First-principles data

According to HSE, cubic CuRh3Al4 [#229] has a V/N of 13.1 Å³/atom.
According to vdW-DF-cx, rhombohedral NaNO3 [#155] (remark: without LO-TO splitting) has an ω_max(Γ) of 1324 cm^-1. Measurements on NaNO3 (R-3c) find a highest zone-centre phonon of 1384 cm⁻¹ (powder, film, micro-Raman).